compound; space group; case; method; remark; result; experiment
Te3MoO12; Im-3m; -; PBE; doubtful; directionally averaged hole effective mass (harmonic mean) 1.270 m_e; -
YSc5In2N8; R3m; [11-20] axis strained by +4.5%, remaining dimensions unchanged; PBE; -; "directionally averaged hole effective mass (harmonic mean) 0.586 m_e; strain energy 25.59 meV atom⁻¹; σ (uniaxial, tension positive) 14.14 GPa"; -
GeSi11; Cm; -; r2SCAN; -; directionally averaged hole effective mass (harmonic mean) 0.251 m_e; -
HfSn2GeO8; Cmm2; -; LDA+U; -; directionally averaged hole effective mass (harmonic mean) 1.593 m_e; -
2H-WSe2; -; biaxially strained by +1% in the (0001) plane, cell otherwise fixed; GLLB-SC; -; directionally averaged hole effective mass (harmonic mean) 0.821 m_e; WSe2 (1H monolayer, P63/mmc): hole mass 0.4 m_e (monolayer, doped, scanning SET compressibility)
ZrSn3S4Se4; P3m1; +1.2% biaxial strain in the (0001) plane; optB86b-vdW; doubtful: the gap is so narrow that the bands may be inverted; directionally averaged hole effective mass (harmonic mean) 0.270 m_e; -
W2TeO9; Imma; ordered, space group Imma, 67% unlike pairs; PBE; doubtful; directionally averaged hole effective mass (harmonic mean) 1.851 m_e; -
defect chalcopyrite CdGa2Se4; I-4; -; r2SCAN; -; directionally averaged hole effective mass (harmonic mean) 0.382 m_e; -
NaLiBa2Bi2; P-62m; -; PBEsol; -; directionally averaged hole effective mass (harmonic mean) 0.134 m_e; -
TaVSe5; Pm; biaxially strained by +2% in the (001) plane, cell otherwise fixed; GLLB-SC; -; directionally averaged hole effective mass (harmonic mean) 1.369 m_e; -
In2Ga2P3As; R3m; [0001] axis strained by +3%, remaining dimensions unchanged; r2SCAN; -; "directionally averaged hole effective mass (harmonic mean) 0.141 m_e; strain energy 9.524 meV atom⁻¹; σ (uniaxial, tension positive) 4.277 GPa"; -
ScGaAl2N4; Cm; -4.5% uniaxial strain along [010]; r2SCAN; -; "directionally averaged hole effective mass (harmonic mean) 1.100 m_e; strain energy 21.77 meV atom⁻¹; σ (uniaxial, tension positive) -13.55 GPa"; -
Al2GaAs3; Imm2; -; PBE; -; directionally averaged hole effective mass (harmonic mean) 0.171 m_e; -
CSiO4; C2; -; PBE+U; doubtful; directionally averaged hole effective mass (harmonic mean) 3.485 m_e; -
I-AuBr; -; under biaxial strain of -1.5% in the (001) plane; PBE+D3(BJ); -; "directionally averaged hole effective mass (harmonic mean) 0.415 m_e; strain energy 0.972 meV atom⁻¹; half-trace of the in-plane stress tensor (compression negative) -0.331 GPa"; -
TiGe3O8; C2/m; biaxially strained by +2% in the (010) plane, cell otherwise fixed; PBEsol; -; "directionally averaged hole effective mass (harmonic mean) 1.542 m_e; strain energy 9.847 meV atom⁻¹; half-trace of the in-plane stress tensor (compression negative) 8.225 GPa"; -
BaSrTi2O6; Imm2; -; mBJ; doubtful; directionally averaged hole effective mass (harmonic mean) 1.372 m_e; -
Cd3Zn3S5Se; Cm; biaxially strained by +1% in the (001) plane, cell otherwise fixed; PBEsol; -; "directionally averaged hole effective mass (harmonic mean) 0.321 m_e; strain energy 1.798 meV atom⁻¹; half-trace of the in-plane stress tensor (compression negative) 1.461 GPa"; -
ZrTiO4; P2/c; under biaxial strain of -1% in the (010) plane; PBEsol; doubtful; directionally averaged hole effective mass (harmonic mean) 1.564 m_e; -
Cd6S3Se2Te; Cm; -; PBEsol+D3(BJ); -; directionally averaged hole effective mass (harmonic mean) 0.202 m_e; -
Be2AsI; P3m1; -; r2SCAN+D3(BJ); -; "directionally averaged hole effective mass (harmonic mean) 0.423 m_e; shear modulus (VRH average) 21.51 GPa; VRH-averaged elastic modulus E 53.74 GPa; single-crystal elastic constant C11 131.9 GPa; single-crystal elastic constant C12 40.77 GPa"; -
8H-ZnS; -; -; r2SCAN; -; directionally averaged hole effective mass (harmonic mean) 0.439 m_e; ZnS (phase not stated): hole mass 0.59 m_e
cubic perovskite TlGeI3; -; -; r2SCAN; -; directionally averaged hole effective mass (harmonic mean) 0.029 m_e; -
W3MoSe8; P-6m2; -; LAK; -; directionally averaged hole effective mass (harmonic mean) 0.811 m_e; -